Computed values

With DFT-r2SCAN, we obtain for TaNb5B8 (C2) a DOS within ~0.4 eV of EF of 0.281 states/eV per atom and an energy of mixing ΔE_mix (reference states: Ta3B4 and Nb3B4, both in space group Immm) of -3.872 meV per atom.
With SOGGA, we obtain for FeGa (R-3m) a DOS within ~0.4 eV of EF of 0.726 states/eV per atom, a spin polarisation of the electronic states near the Fermi level of -36.98 % and a maximum site-projected spin moment of 2.299 Bohr magnetons.
With N12, we obtain for L12 Fe3Ge a DOS within ~0.4 eV of EF of 0.967 states/eV per atom, a spin polarisation of the electronic states near the Fermi level of -57.11 % and a maximum site-projected spin moment of 2.091 Bohr magnetons. When Fe3Ge (Pm-3m) is measured, the ordered moment is 2.2 μB (for Fe, magnetization and Mossbauer spectroscopy).
With HISS, we obtain for HfSn3S7Te (P3m1) a DOS within ~0.4 eV of EF of 0.081 states/eV per atom.